Computed values

tetragonal BeCdSn2P4 [I-4]
functional: r2SCANh
calculated smallest direct gap: 1.71 eV
calculated Eg (with SOC): 1.65 eV
mass per unit volume: 4.47 g/cm^3
formation energy ΔEcp relative to the most competing phases: 29 meV atom⁻¹

monoclinic Ba2Ir3O8 [C2/m]
functional: r2SCAN meta-GGA
net magnetic moment μ: 0.00 μB/atom

cubic Mg6GaO8 [Fm-3m]
functional: r2SCAN meta-GGA
mass per unit volume: 3.87 g/cm^3
formation energy ΔEcp relative to the most competing phases: 105 meV atom⁻¹
E_coh: 5.02 eV atom⁻¹
D(EF): 0.26 per eV per atom

orthorhombic ScInSn [Cmcm]
functional: r2SCAN+rVV10
volume per atom: 22.9 Å^3/atom

Sr2MgH6 [P-3m1]
functional: HSE06 hybrid DFT
calculated smallest direct gap: 4.16 eV

ε-lutetium(III) sulfide
functional: r2SCAN meta-GGA
Debye average elastic wave velocity (vm): 2.63 km/s
highest acoustic velocity v_max over all propagation directions: 4.67 km/s
minimum acoustic velocity v_min over all propagation directions: 2.16 km/s
polycrystalline specific acoustic impedance ρv_L: 28.3 MRayl
Cahill's glass limit of the phonon thermal conductivity at 300 K: 0.59 W/mK

tetragonal Ge (germanium) [P43212]
functional: r2SCAN meta-GGA
volume per atom: 20.9 Å^3/atom
measured: volume = 20.45 Å³/atom (diffraction)

trigonal Ca7LaN3 [P3m1]
functional: rev-vdW-DF2
calculated bandgap: 0.00 eV

α-MoSi2 [I4/mmm], (103) surface
functional: r2SCAN meta-GGA
surface energy per unit area: 2.42 J m⁻²

monoclinic Zn3V2O8 (trizinc divanadate) [C2/m]
functional: r2SCAN+U
mass per unit volume: 4.96 g/cm^3
formation energy ΔEcp relative to the most competing phases: 4 meV atom⁻¹
measured: Zn3V2O8 (Cmce): density = 5000 kg/m³

orthorhombic Cu8GeS6 [Pna21]
functional: r2SCANh
volume per atom: 16.3 Å^3/atom
measured: Cu8GeS6 (Pmn21): volume = 16.15 Å³/atom (293 K, diffraction)

YZr3N4 [Cmmm]
functional: r2SCAN meta-GGA
heat of formation: -1.94 eV atom⁻¹

LaRhIn5 [P4/mmm]
functional: r2SCAN meta-GGA
heat of formation: -0.58 eV atom⁻¹

GdFeO3-type YVO3
functional: r2SCAN+rVV10
mass per unit volume: 5.60 g/cm^3
formation energy ΔEcp relative to the most competing phases: -53 meV atom⁻¹
E_coh: 6.93 eV atom⁻¹

Ca4Au5Ge3 [Cm]
functional: r2SCAN meta-GGA
imaginary part of the interband dielectric function averaged over 800–2500 nm: 30.0
average 700–1350 nm optical absorption per particle volume for a small spherical nanoparticle in water: 4.7 μm² per μm³
average 400–700 nm optical absorption per particle volume for a small spherical nanoparticle in water: 17.7 μm² per μm³

orthorhombic KAgCO3 (silver potassium carbonate) [Ibca]
functional: r2SCAN+rVV10
B0: 46 GPa

tetragonal Al2CTe [I-42d]
functional: r2SCAN+rVV10
heat of formation: -0.26 eV atom⁻¹

cubic Pd6Ag2S [Fm-3m]
functional: r2SCAN meta-GGA
B0: 145 GPa

tetragonal Zn5Te4Se [I-4]
functional: HSE06 hybrid DFT
calculated smallest direct gap: 2.29 eV

Sr2TbRuO6 [P21/c]
functional: r2SCAN meta-GGA
B0: 150 GPa

InSnBi [I41md]
functional: DFT (PBEsol)
net magnetic moment μ: 0.00 μB/atom

Ti5Ru [C2/m]
functional: r2SCAN, for the best-conducting or the mean polarisation
remark: above a zero of ε1 at 1.20 eV that is too damped to count
lowest plasmon energy (best-conducting or mean polarization): 9.48 eV

tetragonal Cu2HgSiTe4 [I-42m]
functional: r2SCAN+rVV10
aa component of the lattice thermal conductivity tensor at 300 K (BTE with r2SCAN force constants): 2.80 W/mK
κL along b at 300 K (r2SCAN, phonon BTE): 2.80 W/mK
r2SCAN BTE lattice thermal conductivity along c at 300 K: 2.16 W/mK
Λ50 at 300 K (phonon BTE, r2SCAN): 75.0 nm
κL (avg., isotopically pure, 300 K, r2SCAN-BTE): 2.61 W/mK
four-phonon scattering fraction for heat-carrying modes at 300 K from the Boltzmann transport equation with r2SCAN: 22.6 %

hexagonal ZnTi4N3 [P63/mmc]
functional: r2SCAN meta-GGA
modulus of elasticity in shear: 126 GPa
Young modulus: 312 GPa